compound	symmetry	system	method	remark	highest zone-center phonon frequency [cm-1]	lab value
Mo₈Al₃B	No. 89	-	DFT (PBEsol)	without LO-TO splitting	554	-
TiRuNiAl	No. 216	in the TiFeNiAl lattice	PET-OMat-S (machine-learned potential)	without LO-TO splitting	356	-
B4P2AsSb	P-4m2	-	PET-OMat-S (machine-learned potential)	without LO-TO splitting	729	-
Tl₃BiTe₄	No. 139	-	HSE06 hybrid DFT	without LO-TO splitting	100	-
Na₃PS₄	No. 31	in the Ag₃PS₄ lattice	MACE-MPA-0 (machine-learned potential)	without LO-TO splitting	559	unstrained Na3PS4 (P-421c): highest zone-centre phonon = 570 cm⁻¹ (powder, 100 K, Raman)
Cs₂CaCl₄	No. 139	-	DFT (PBEsol)	without LO-TO splitting	281	-
MoSi2-type Au₂Al	No. 139	-	DFT (PBEsol)	without LO-TO splitting	200	-
BaCaBeSb₂	No. 36	(100)-plane biaxial strain: -0.8%	PET-OMat-S (machine-learned potential)	without LO-TO splitting	350	-